Compound & Symmetry & Case & Theory & Calculated band-gap energy [eV] & measured \\
\hline
cubic Kr & Fm-3m, no. 225 & under an applied pressure of 8 GPa & M08-SO & 10.76 & Kr (solid, Fm-3m) at ambient pressure: band gap = 11.7 eV (20 K, optical absorption) \\
triclinic C10HgMn2O10 & P-1, no. 2 & +3% (010) biaxial strain & RS-DDH & 5.02 & - \\
Li2ReCl6 & P-31m & on the lattice of Li2ReBr6 & r2SCAN & 1.92 & - \\
rhombohedral Sr2NaKCl6 & R3, no. 146 & uniaxial [11-20] strain of +2.25% & HSE06 & 6.60 & - \\
monoclinic C3H6MoN2O6 & P2_1/m, no. 11 & - & DD-RSH-CAM & 5.99 & - \\
ZrTa2Fe3 & P4/mmm & spins ferromagnetic & LDA & 0.00 & - \\
tetragonal Sn3AgAu4La2 & P-4m2, no. 115 & - & HSE06 & 0.00 & - \\
CaSnS2 & P4/nmm & started as Pmn21 & HSE06 & 0.87 & - \\
L12 Al3Ti & - & uniaxial [110] strain of -2% & HSE06 & 0.00 & unstrained Al3Ti (phase not stated): band gap = 0 eV (metallic, no gap) \\
cubic Ga4HfSc & F-43m, no. 216 & with the lattice vectors of ScHfAl4 & HSE06 & 0.00 & - \\
BaAgSbO4 & P-42c & - & HSE06 & 3.05 & - \\
triclinic C16H4F6As2S2 & P-1, no. 2 & - & HSE06+D3 & 1.79 & - \\
cubic SnBa3O5 & P-43m, no. 215 & with the lattice vectors of Ba3GeO5 & DD-RSH-CAM & 3.87 & - \\
tetragonal TiHfCa3O7 & I4mm, no. 107 & - & PBEsol & 1.68 & - \\
tetragonal TaPb2ScO6 & P4/mbm, no. 127 & - & optB88-vdW & 1.80 & - \\
hexagonal Co6TiGe6 & P6/mmm, no. 191 & - & HSE06 & 0.00 & - \\
rhombohedral Mo2Se3Te & R3m, no. 160 & - & HISS & 0.94 & Mo2Se3Te (alloy, P63/mmc): optical gap = 1.42 eV (1 layer, photoluminescence peak) \\
PtF4 & I41md & -0.75% uniaxial strain along [110] & BEEF-vdW & 1.41 & - \\
monoclinic C10H10Fe & P2_1/c, no. 14 & under an applied pressure of 1 GPa & GW (G0W0 from HSE06) & 5.41 & - \\
orthorhombic HgAuCsSe2 & Cmme, no. 67 & with the lattice vectors of CsAuHgS2 & MGGAC & 2.11 & - \\
monoclinic SnTiCa2PN3 & Pm, no. 6 & -1.2% (001) biaxial strain & r2SCAN & 0.26 & - \\
Ga4Se3S & Cm & +2.25% shear strain between [010] and [100] & HSE06@PBE & 1.89 & - \\
NbSe2Cl2 & - & sheet, uniaxial strain of -2% in the sheet plane, transverse to the shortest primitive vector & HSE06 & 2.23 & - \\
monoclinic Sr2GeO2Se2 & C2/m, no. 12 & with the lattice vectors of Sr2GeO2S2 & HSE06 & 2.68 & - \\